Task: estimate the PET-MAD-S 1.6 (machine-learned potential) result for Y4Ag3In (P4/mmm, tetragonal).
Answer: C44 33.52 GPa, Poisson's ratio from the Hill-averaged bulk and shear moduli 0.315, polycrystalline P-wave velocity 3.830 km s⁻¹, isotropic aggregate VS 1.992 km s⁻¹ and Debye characteristic temperature from elastic data 228.1 K

Task: estimate the HSE06+D3(BJ) result for C4N5S3 (P-1) (at 2 GPa).
Answer: volume per atom 12.3 Å3/atom
In experiments on C4N5S3 (P-1) at ambient pressure, the volume is 13.91 Å³/atom (293 K, diffraction).

Q: What does HSE06 hybrid DFT give for CsRbNiBr5 (Imm2, orthorhombic)?
A: The E_f is -1.30 eV per atom.

Q: What does HSE06+D3(BJ) give for NbZr2Te3SSe2 (Cm, monoclinic)?
A: The E_f is -1.10 eV per atom.

Task: estimate the r2SCAN+D3(BJ) result for W3Se3S2Te (Cm, monoclinic).
Answer: hole conductivity effective mass (directional harmonic mean) 0.802 m_e and median optical transition energy 4.215 eV

Task: estimate the r2SCAN meta-GGA result for Mg4S2SeTe (P-4m2, tetragonal).
Answer: E_f -1.42 eV per atom

Q: What does DFT (PBEsol) give for Ba4Cu8SnBiAs6 (I-42m, tetragonal)?
A: The E_f is -0.49 eV per atom.

Q: What does HSE06 hybrid DFT give for Sr2Ge3S8 (C2/m, monoclinic)?
A: The E_f is -0.78 eV per atom.

Q: What does SevenNet-l3i5 (machine-learned potential) give for Mg2Zn6SeSTe6 (Cm, monoclinic)?
A: The arithmetic mean of the Voigt and Reuss shear moduli is 18.43 GPa, the Young's modulus E in the Hill approximation is 48.68 GPa, the Poisson's ratio from the Hill-averaged bulk and shear moduli is 0.320, the polycrystalline P-wave velocity is 3.814 km s⁻¹, the isotropic aggregate VS is 1.961 km s⁻¹ and the Debye characteristic temperature from elastic data is 214.0 K.

Task: estimate the WC result for CuMn2Se4 (Fd-3m) (spins parallel).
Answer: magnetic moment 0.76 μB per atom

Task: estimate the PET-MAD-S 1.6 (machine-learned potential) result for Pb4HgSe5 (I4/mmm, tetragonal).
Answer: volume per atom 28.6 Å3/atom

Task: estimate the r2SCAN+D4 result for ordered Mg0.5Zn0.5Se (R3m, rhombohedral) (remark: doubtful: it includes the strain energy of another functional's geometry).
Answer: E_f -1.15 eV per atom

Q: What does r2SCAN meta-GGA give for Zr5TaSiC3 (P3m1, trigonal) (using the Ti5TaSiC3 cell parameters)?
A: The mean nearest-neighbour distance is 2.238 Å and the mean first-shell distance ⟨R⟩ for the Zr site is 2.468 Å.

Q: What does r2SCAN meta-GGA give for HfZr2PtAu2Al3 (Amm2, orthorhombic) (biaxially strained by -1.5% in the (001) plane)?
A: The a-axis length is 4.039 Å, the unit-cell edge length b is 11.49 Å, the c-axis lattice parameter is 6.893 Å, the calculated density is 10.70 g/cc, the mean nearest-neighbour distance is 2.656 Å and the shortest Zr–neighbor distance in the first coordination shell is 2.793 Å.

Task: estimate the DFT-LDA result for PbSnCd2Se4 (R3m, rhombohedral) (using the PbSnZn2Se4 cell parameters).
Answer: density of electronic states g(E) within roughly 0.2 eV on either side of the Fermi level 0.052 states/eV per atom

Q: What does r2SCAN meta-GGA give for TaMnNi2 (P4/mmm, tetragonal) (remark: without LO-TO splitting)?
A: The highest Γ-point phonon frequency is 273 1/cm.

Task: estimate the DFT (PBEsol) result for Y5AuIn4 (P4/mmm).
Answer: E_f -0.63 eV per atom

Task: estimate the r2SCAN meta-GGA result for Ti2Ir2Co2ZnAl (P-4m2, tetragonal).
Answer: compression modulus 200 GPa

Q: What does rSCAN give for CuF3 (C2/m, monoclinic)?
A: The magnetic moment is 0.50 μB per atom.

Q: What does r2SCAN meta-GGA give for PtZn (Pmmn, orthorhombic)?
A: The density of electronic states g(E) within roughly 0.2 eV on either side of the Fermi level is 0.298 states/eV per atom, the Fermi velocity averaged over the Fermi surface is 8.621 10⁵ m/s, the arithmetic mean of the Voigt and Reuss shear moduli is 49.04 GPa, the Young's modulus E in the Hill approximation is 134.5 GPa, the Poisson's ratio from the Hill-averaged bulk and shear moduli is 0.371 and the polycrystalline P-wave velocity is 4.013 km s⁻¹.

Task: estimate the MACE-MPA-0 (machine-learned potential) result for Zr2FeNi9 (P4/mmm, tetragonal).
Answer: E_f -0.29 eV per atom

Task: estimate the BEEF-vdW result for Y2C electride (R-3m, rhombohedral) (biaxially strained by +0.75% in the (10-10) plane).
Answer: volume per atom 23.2 Å3/atom
In the lab, unstrained Y2C (R-3m) shows a volume of 22.71 Å³/atom (diffraction).

Q: What does GLLB-SC give for SnTeS4 (P2/m, monoclinic) (under +3% shear between [100] and [010])?
A: The electron band mass is 0.50 m_e.

Q: What does r2SCAN meta-GGA give for ScVTa2O8 (P2, monoclinic) (biaxially strained by +1.5% in the (001) plane)?
A: The a-axis length is 4.794 Å, the unit-cell edge length b is 5.747 Å, the c-axis lattice parameter is 5.026 Å, the calculated density is 7.025 g/cc, the mean nearest-neighbour distance is 1.959 Å and the shortest O–neighbor distance in the first coordination shell is 1.898 Å.

Task: estimate the r2SCAN+D3(BJ) result for TiW3S7Se (P3m1, trigonal).
Answer: density of electronic states g(E) within roughly 0.4 eV on either side of the Fermi level 0.158 states/eV per atom

Task: estimate the HISS result for Pd2In (C2/m).
Answer: density of electronic states g(E) within roughly 0.2 eV on either side of the Fermi level 0.224 states/eV per atom

Q: What does r2SCAN+SOC give for ZrTi2S (Cmcm, orthorhombic)?
A: The E_f is -1.00 eV per atom.

Task: estimate the rVV10 result for TaS2H (R3m).
Answer: calculated direct band gap 2.035 eV

Task: estimate the r2SCAN meta-GGA result for IrMoO5 (Pmma, orthorhombic).
Answer: volume per atom 11.4 Å3/atom

Task: estimate the DFT (PBEsol) result for Cu2PbS2Te (Imm2, orthorhombic) (at a pressure of 1.5 GPa).
Answer: a-axis length 3.874 Å, calculated density 6.520 g/cc, mean nearest-neighbour distance 2.362 Å, shortest Cu–neighbor distance in the first coordination shell 2.187 Å, longest Cu bond length in the first coordination shell 2.209 Å and volumetric change -2.322 %

Task: estimate the DFT (PBEsol) result for wolframite-type ScTaO4.
Answer: volume per atom 11.6 Å3/atom

Task: estimate the rev-vdW-DF2 result for KNiRhCl6 (P-31m).
Answer: calculated band gap Eg 0.00 eV